Simulation summary

TaWO4 in Cmmm, +1% biaxial strain in the (001) plane; WC; DOS near E<sub>F</sub> (about ±0.2 eV): 0.437 states/eV per atom
rhombohedral GaInNi<sub>4</sub>Mn<sub>2</sub> in R-3m, no. 166; r²SCAN; DOS near E<sub>F</sub> (about ±0.2 eV): 0.680 states/eV per atom; spin polarization ratio near the Fermi energy: -47.30 %; maximum local spin moment: 3.755 Bohr magnetons
Pb4C3Ge in Amm2; MS2; DOS near E<sub>F</sub> (about ±0.2 eV): 0.178 states/eV per atom
HgB2CGe in Pmn21; r²SCAN; DOS near E<sub>F</sub> (about ±0.2 eV): 0.217 states/eV per atom
trigonal Hf<sub>2</sub>S<sub>2</sub>SeTe in P3m1, no. 156, in the Mo<sub>2</sub>S<sub>2</sub>SeTe lattice; DFT-LDA; DOS near E<sub>F</sub> (about ±0.2 eV): 0.682 states/eV per atom
tetragonal FeMnSr<sub>2</sub>O<sub>6</sub> in P4/mmm, no. 123, +1.5% biaxial strain parallel to (001), zero out-of-plane strain; GGA-PBEsol (remark: doubtful); DOS near E<sub>F</sub> (about ±0.2 eV): 0.254 states/eV per atom; spin polarization ratio near the Fermi energy: 32.46 %; E<sub>strain</sub>: 5.624 meV per atom
VTiO<sub>4</sub>, isolated sheet, uniaxially strained in-plane by -1.5%, normal to a shortest lattice vector; WC; DOS near E<sub>F</sub> (about ±0.2 eV): 0.598 states/eV per atom; spin polarization ratio near the Fermi energy: 99.99 %; maximum local spin moment: 0.755 Bohr magnetons
Ta2Mo3Co3 in Amm2, at 9 GPa; GGA-PBEsol; DOS near E<sub>F</sub> (about ±0.2 eV): 1.183 states/eV per atom
TiWS<sub>2</sub>Te<sub>2</sub>, isolated sheet; DFT-LDA; DOS near E<sub>F</sub> (about ±0.2 eV): 0.717 states/eV per atom
2H-gold; LAK (remark: doubtful); DOS near E<sub>F</sub> (about ±0.2 eV): 0.279 states/eV per atom; structural energy difference ΔE relative to the fcc phase: 4.79 meV per atom
A15 AuNb<sub>3</sub>, -3% [111] uniaxial strain; WC (remark: doubtful: the average over energy may be far from the value at the Fermi level itself, and can even change the other way); DOS near E<sub>F</sub> (about ±0.2 eV): 1.419 states/eV per atom
B20 manganese monosilicide; DFT-LDA; DOS near E<sub>F</sub> (about ±0.2 eV): 0.900 states/eV per atom; spin polarization ratio near the Fermi energy: -12.81 %; maximum local spin moment: 0.745 Bohr magnetons [observed: ordered moment = 0.4 μB (B20, for Mn, approximate, helical ordered state)]
tetragonal Ni<sub>5</sub>PdFeMn in P4/mmm, no. 123; PW91; DOS near E<sub>F</sub> (about ±0.2 eV): 0.731 states/eV per atom; spin polarization ratio near the Fermi energy: -37.30 %; maximum local spin moment: 3.238 Bohr magnetons
tetragonal CoCuLaGe<sub>2</sub> in I-4m2, no. 119; GGA-PBEsol; DOS near E<sub>F</sub> (about ±0.2 eV): 0.737 states/eV per atom; spin polarization ratio near the Fermi energy: -36.99 %; maximum local spin moment: 0.815 Bohr magnetons
monoclinic CoGe<sub>2</sub>NiSi<sub>4</sub> in Pm, no. 6, in the CoPt<sub>2</sub>NiSi<sub>4</sub> lattice; MS2; DOS near E<sub>F</sub> (about ±0.2 eV): 0.443 states/eV per atom
trigonal TaWSeTe<sub>3</sub> in P3m1, no. 156; r²SCAN+rVV10; DOS near E<sub>F</sub> (about ±0.2 eV): 0.578 states/eV per atom
Hf3ZrC3As in Pmmm; rSCAN; DOS near E<sub>F</sub> (about ±0.2 eV): 0.207 states/eV per atom
monoclinic Sn<sub>2</sub>Au<sub>3</sub>Ni<sub>3</sub> in Pm, no. 6; GGA-PBEsol; DOS near E<sub>F</sub> (about ±0.2 eV): 0.556 states/eV per atom
rhombohedral CdPdMn<sub>2</sub>Sb<sub>2</sub> in R3m, no. 160; GGA-PBEsol (remark: not the ground state); DOS near E<sub>F</sub> (about ±0.2 eV): 0.517 states/eV per atom; spin polarization ratio near the Fermi energy: -38.94 %; maximum local spin moment: 4.060 Bohr magnetons
tetragonal VGe<sub>2</sub> (vanadium digermanide) in I4/mmm, no. 139, at 3 GPa; PW91; DOS near E<sub>F</sub> (about ±0.2 eV): 0.445 states/eV per atom; average Fermi velocity: 4.702 10⁵ m/s
tetragonal Zn<sub>2</sub>Cd<sub>3</sub>S<sub>5</sub> in I4/mmm, no. 139, in the Mg<sub>3</sub>Zn<sub>2</sub>S<sub>5</sub> lattice; DFT-LDA (remark: doubtful); DOS near E<sub>F</sub> (about ±0.2 eV): 0.108 states/eV per atom
Sr2HfFeO6 in Fm-3m; AM05; DOS near E<sub>F</sub> (about ±0.2 eV): 0.375 states/eV per atom; spin polarization ratio near the Fermi energy: -99.99 %; maximum local spin moment: 1.583 Bohr magnetons
Cd4SSeTe2 in Pm; rev-vdW-DF2; DOS near E<sub>F</sub> (about ±0.2 eV): 0.240 states/eV per atom
cubic zirconium trialuminide; GGA-PBEsol; DOS near E<sub>F</sub> (about ±0.2 eV): 0.448 states/eV per atom; average Fermi velocity: 7.169 10⁵ m/s; arithmetic mean of the Voigt and Reuss shear moduli: 71.49 GPa; Young's modulus E in the Hill approximation: 176.2 GPa; elastic constant C<sub>11</sub>: 189.9 GPa; elastic constant C<sub>12</sub>: 69.86 GPa [observed: ZrAl3 (I4/mmm): Young's modulus = 200 GPa (295 K, Berkovich nanoindentation)]
CdSnSe2 in P-4m2, on the lattice of CdZnSe2; GGA-PBE; DOS near E<sub>F</sub> (about ±0.2 eV): 0.140 states/eV per atom
cubic Co (cobalt) in Im-3m, no. 229; GGA-PBE; DOS near E<sub>F</sub> (about ±0.2 eV): 1.501 states/eV per atom; average Fermi velocity: 3.248 10⁵ m/s; spin polarization ratio near the Fermi energy: -80.12 %; maximum local spin moment: 1.862 Bohr magnetons [observed: Co (Im-3m): ordered moment = 1.7 μB (film, for Co)]
γ-zirconium monohydride in P4<sub>2</sub>/mmc, no. 131; WC; DOS near E<sub>F</sub> (about ±0.2 eV): 0.548 states/eV per atom; average Fermi velocity: 3.511 10⁵ m/s
hexagonal Al<sub>2</sub>Ta in P6<sub>2</sub>22, no. 180, at 8 GPa; GGA-PBEsol; DOS near E<sub>F</sub> (about ±0.2 eV): 0.674 states/eV per atom
trigonal ReTiS<sub>2</sub>Se<sub>2</sub> in P3m1, no. 156; rev-vdW-DF2; DOS near E<sub>F</sub> (about ±0.2 eV): 0.790 states/eV per atom
CdGePAs in R3m, -1% uniaxial strain along [0001]; GGA-PBEsol; DOS near E<sub>F</sub> (about ±0.2 eV): 0.345 states/eV per atom; E<sub>strain</sub>: 0.660 meV per atom; σ (uniaxial, tension positive): -0.881 GPa
TaTiC in P3m1; r²SCAN; DOS near E<sub>F</sub> (about ±0.2 eV): 0.883 states/eV per atom; average Fermi velocity: 2.909 10⁵ m/s
trigonal MoCr<sub>2</sub>ZrN<sub>4</sub> in P3m1, no. 156; r²SCAN (remark: not the ground state); DOS near E<sub>F</sub> (about ±0.2 eV): 0.358 states/eV per atom; spin polarization ratio near the Fermi energy: 15.40 %; maximum local spin moment: 2.765 Bohr magnetons